## Ir3NiGd2Si4 (space group P-4m2)
DFT-r2SCAN results
formation energy from the elements: -1.06 eV/atom

## LaIrI (space group P4/nmm)
r2SCAN+rVV10 results
formation energy from the elements: -1.05 eV/atom

## Al2PdLu (space group Cmcm)
DFT-r2SCAN results
formation energy from the elements: -0.82 eV/atom

## Pd3BrCl5 (space group P1)
r2SCAN+rVV10 results
formation energy from the elements: -0.63 eV/atom

## TaTiGaO6 (space group P42nm)
DFT-HSE06 results
formation energy from the elements: -2.73 eV/atom

## Cu3Mn2O3F3 (space group P1)
DFT-r2SCAN results
formation energy from the elements: -1.61 eV/atom

## La2CdO4 (space group C2/m)
DFT-r2SCAN results
formation energy from the elements: -2.95 eV/atom

## Zn2Cu3La (space group P6/mmm)
DFT-r2SCAN results
formation energy from the elements: -0.22 eV/atom

## CoTi2B2 (space group Cmmm)
DFT-r2SCAN results
formation energy from the elements: -0.81 eV/atom

## Au2RbCs (space group P63/mmc)
DFT-PBE results
formation energy from the elements: -0.28 eV/atom

## Mn2O5S (space group C2/m)
r2SCAN+U results
formation energy from the elements: -1.86 eV/atom

## ScYSi3 (space group Fmmm)
DFT-r2SCAN results
formation energy from the elements: -0.67 eV/atom

## Co3Ba2O7 (space group P-421m)
r2SCAN+U results
formation energy from the elements: -1.78 eV/atom

## HfGa2 (space group I41/amd)
DFT-PBE results
formation energy from the elements: -0.45 eV/atom

## AgF (space group R-3m)
DFT-r2SCAN results
formation energy from the elements: -1.15 eV/atom
observed: AgF (Fm-3m): formation enthalpy -205 kJ/mol (at 298 K, from a thermochemical table)

## FeO (space group Immm)
r2SCAN+U+rVV10 results
formation energy from the elements: -1.43 eV/atom
observed: FeO (NaCl type, Fm-3m): formation enthalpy -266 kJ/mol

## TlSrF5 (space group P4/mmm)
DFT-r2SCAN results
formation energy from the elements: -2.96 eV/atom

## Mo3Ba6O11 (space group Immm)
r2SCAN+U results
formation energy from the elements: -2.63 eV/atom

## BiGd4O4Br (space group Cmmm)
r2SCAN+rVV10 results
formation energy from the elements: -3.11 eV/atom

## CrMn3O8 (space group P-3m1)
r2SCAN+rVV10 results
formation energy from the elements: -2.04 eV/atom

## Na2PdP (space group R3m)
DFT-PBEsol results
formation energy from the elements: -0.38 eV/atom

## BeMnCl4 (space group Cmcm)
r2SCAN+U results
formation energy from the elements: -1.59 eV/atom

## O1-NiO2 (space group P-3m1)
DFT-r2SCAN results
formation energy from the elements: -0.88 eV/atom

## MnLu3NaF12 (space group P3)
DFT-r2SCAN results
formation energy from the elements: -3.96 eV/atom

## ZnK4P2 (space group R-3m)
DFT-PBE results
formation energy from the elements: -0.42 eV/atom

## ScNaSiO4 (space group R-3)
DFT-r2SCAN results
formation energy from the elements: -3.03 eV/atom

## Y2Re3Ru (space group R-3m)
DFT-r2SCAN results
formation energy from the elements: -0.23 eV/atom

## Sr2Ag2InH4 (space group Immm)
DFT-r2SCAN results
formation energy from the elements: -0.31 eV/atom

## CaPbF6 (space group Fm-3m)
DFT-HSE06 results
formation energy from the elements: -2.79 eV/atom

## TiCeB4 (space group Cmmm)
DFT-r2SCAN results
formation energy from the elements: -0.72 eV/atom

## Ni3Nb3Si2B (space group P-62m)
DFT-r2SCAN results
formation energy from the elements: -0.54 eV/atom

## EuSr2SbO6 (space group R-3)
DFT-r2SCAN results
formation energy from the elements: -2.73 eV/atom